{"compound": "RbScZnBrCl5", "space_group": "P1", "method": "r²SCAN", "V/N [Å³/atom]": 30.1}
{"compound": "NaCu2VSe4", "space_group": "P-42m", "method": "r2SCAN+SOC", "remark": "doubtful", "hole effective mass mh* harmonically averaged over directions [mₑ]": 0.695}
{"compound": "Mg3CdPd6Si2", "space_group": "R3m", "method": "GGA-PBEsol", "calculated band gap [eV]": 0.00}
{"compound": "ScAlN2", "space_group": "R-3m", "system": "under 12 GPa", "method": "GGA-PBEsol", "total (electronic + ionic) dielectric constant": 27.4}
{"compound": "SnO", "space_group": "Pmn2_1", "system": "+0.75% shear, axes [100] and [010]", "method": "r2SCAN+rVV10", "average distance from each atom to its closest neighbor [Å]": 2.117, "minimum first-shell distance around O [Å]": 2.117, "maximum distance from O to its first-shell neighbors [Å]": 2.127}
{"compound": "Nb2V3Al", "space_group": "R-3m", "system": "-2.4% equibiaxial strain in (11-20)", "method": "GGA-PBEsol", "calculated band gap [eV]": 0.00}
{"compound": "SrAg2P4", "space_group": "I4/mmm", "system": "in the unit cell of SrPd2P4", "method": "HSE06", "DOS near EF (about ±0.2 eV) [states/eV per atom]": 0.299}
{"compound": "KAg4NBr2", "space_group": "R-3m", "method": "r2SCAN+SOC", "remark": "doubtful: it includes the strain energy of another functional's geometry", "ΔEf [eV/atom]": -0.13}
{"compound": "MnGa4", "space_group": "Im-3m", "method": "r²SCAN", "length of lattice vector a [Å]": 5.572, "theoretical density [g cm⁻³]": 6.410, "average distance from each atom to its closest neighbor [Å]": 2.413, "minimum first-shell distance around Ga [Å]": 2.413, "maximum distance from Ga to its first-shell neighbors [Å]": 2.413, "experiment": "a = 5.596 Å (cubic PtHg4 type, 300 K, powder X-ray diffraction)"}
{"compound": "Si5GeSn4", "space_group": "I-4m2", "method": "PBEsol+D3(BJ)", "polycrystalline shear modulus in the Voigt-Reuss-Hill approximation [GPa]": 40.18, "Young's modulus (Voigt–Reuss–Hill average) [GPa]": 100.6, "C11 [GPa]": 127.3, "C12 [GPa]": 26.41, "C13 [GPa]": 48.78}
{"compound": "Ba2ZrS2Te2", "space_group": "I4/mmm", "method": "GGA-PBEsol", "ΔEf [eV/atom]": -1.77}
{"compound": "InGaSe2I2", "space_group": "Cm", "system": "-1.5% equibiaxial strain in (010)", "method": "r2SCAN+D3(BJ)", "remark": "without LO-TO splitting", "top zone-centre optical mode [1/cm]": 261}